Calculations on rhombohedral Ba₂SrW₂O₉ (R-3m, No. 166) (+2.25% [1-100]/[0001] shear strain) with DFT-r2SCAN yield a frequency of the lowest Γ-point optical mode (negative values denote imaginary frequencies) of -31.28 cm^-1, a one-third of the trace of the high-frequency dielectric tensor of 4.450 and an orientationally averaged refractive index in the long-wavelength limit of 2.110.
With DFT-r2SCAN, we obtain for cubic TiNbVW (F-43m, No. 216) (pressurized to 4.5 GPa) a D(E) averaged from about 0.2 eV below to about 0.2 eV above EF of 1.567 states/eV per atom and an average band velocity magnitude at EF of 3.960 10⁵ m/s.
Calculations on Zr2CB (P4mm) with DFT-PBEsol yield a frequency of the lowest Γ-point optical mode (negative values denote imaginary frequencies) of 84.25 cm^-1, a ρab (phonon-limited, 300 K) of 9.210 uOhm cm, a phonon-induced electrical resistivity in the c direction at 300 K of 22.54 uOhm cm, an EPC constant λ of 0.289 and an electronic mean free path at T = 300 K of 12.03 nm.
Calculations on cubic Mo₃Ni (Pm-3n, No. 223) with SOGGA yield a frequency of the lowest Γ-point optical mode (negative values denote imaginary frequencies) of 118.2 cm^-1.
Calculations on Tl3TaTe4 (I-43m) with DFT-r2SCAN yield a volume of 37.1 A^3/atom.
Calculations on hexagonal LaAuSb (P6₃mc, No. 186) with AM05 yield a volume of 26.5 A^3/atom. Experiment gives LaAuSb (P63/mmc) a volume of 26.13 Å³/atom (295 K, diffraction).
Calculations on zinc-blende HgSe (F-43m) (-3% biaxial strain in the (111) plane) with DFT-PBEsol yield a volume of 28.0 A^3/atom. Experimentally, unstrained HgSe (F-43m) has a volume of 27.98 Å³/atom (diffraction).
With PBEsol+SOC, we obtain for rhombohedral KSmSe₂ (R-3m, No. 166) a net magnetization of 1.24 μB/atom.
With DFT-HSE06, we obtain for tetragonal HfGaS (P4/nmm, No. 129) a calculated energy gap of 0.00 eV.
Calculations on monoclinic Mg₂Nb₂S₇ (C2/m, No. 12) with HISS+SOC yield an electron effective mass m* of 0.58 mₑ.
Calculations on orthorhombic BaCaZr₂O₆ (Imm2, No. 44) with DFT-r2SCAN yield a volume of 14.0 A^3/atom.
Calculations on tetragonal BeAg₂TiS₄ (I-42m, No. 121) with DFT (LDA) yield a formation energy per atom of -0.78 eV atom⁻¹.
With DFT-PBEsol, we obtain for Si7C (Pmm2) (-1.2% uniaxial strain along [010]) a volume of 17.0 A^3/atom.
With PBEsol+DMFT, we obtain for tetragonal ScTi₂PtN (I4/mcm, No. 140) a max. long-lived d moment (PM state) of 0.114 Bohr magnetons, a max. d-shell μ_inst of 1.567 Bohr magnetons and a quasiparticle mass enhancement factor m*/mb of 1.163.
Calculations on hexagonal BaAuAs (P-6m2, No. 187) with DFT-PBEsol yield a D(E) averaged from about 0.2 eV below to about 0.2 eV above EF of 0.240 states/eV per atom, an average band velocity magnitude at EF of 2.630 10⁵ m/s, an arithmetic mean of the Voigt and Reuss shear moduli of 32.25 GPa, a Hill Young's modulus EH of 81.98 GPa, a C11 of 127.3 GPa and a C12 of 54.39 GPa.
With DFT-HSE06, we obtain for monoclinic Ag₂Sn (C2/c, No. 15) a D(E) averaged from about 0.2 eV below to about 0.2 eV above EF of 0.244 states/eV per atom.